PET-MAD-S 1.6+D3(BJ) (machine-learned potential) gives SrCaTi2O6 (I-42m, No. 121) (at 6 GPa) a volume per atom of 11 A^3/atom. PBE gives InGaO3 (R32) (-1.5% biaxial strain in the (0001) plane) a volume per atom of 11 A^3/atom. When unstrained InGaO3 (P63/mmc) is measured, the volume is 11.42 Å³/atom (diffraction). PBE+U predicts that Eu4PdGe12 (I4/mmm, No. 139) has a volume per atom of 21 A^3/atom. GFN1-xTB (tight binding) predicts that β-trisilicon tetranitride (-1.5% biaxial strain in the (0001) plane) has a volume per atom of 11 A^3/atom. Experiment gives unstrained Si3N4 (P63/m) a volume of 10.40 Å³/atom (295 K, diffraction). PBE gives PdPtGeSi (Pm, No. 6) a volume per atom of 16 A^3/atom. r²SCAN gives WP (P-6m2) a volume per atom of 14 A^3/atom. As measured, WP (Pnma) has a volume of 14.39 Å³/atom (diffraction). PBE predicts that zinc-blende gallium(III) arsenide (F-43m, No. 216) has a volume per atom of 24 A^3/atom. In the lab, it shows a volume of 22.59 Å³/atom (diffraction). SevenNet-l3i5 (machine-learned potential) predicts that MnNi3O4 (P2/m, No. 10) (-1% biaxial strain in the (001) plane) has a volume per atom of 10 A^3/atom.